Simulation summary

## HgInPSe (R3m)
G0W0 from r2SCAN results
calculated electronic energy gap Eg in the G0W0 approximation: 0.58 eV

## Sc₂Ti₂O₇ (Fd3̄m)
G0W0 from r2SCAN results
calculated electronic energy gap Eg in the G0W0 approximation: 4.16 eV

## Ho₃GaS₆ (Cmc2₁)
G0W0 from r2SCAN results
remark: 4f levels left out
calculated electronic energy gap Eg in the G0W0 approximation: 3.55 eV
lab value: band gap 3.03 eV (powder, optical absorption edge)

## zircon-type terbium arsenate
G0W0 from r2SCAN results
remark: 4f levels left out
calculated electronic energy gap Eg in the G0W0 approximation: 7.22 eV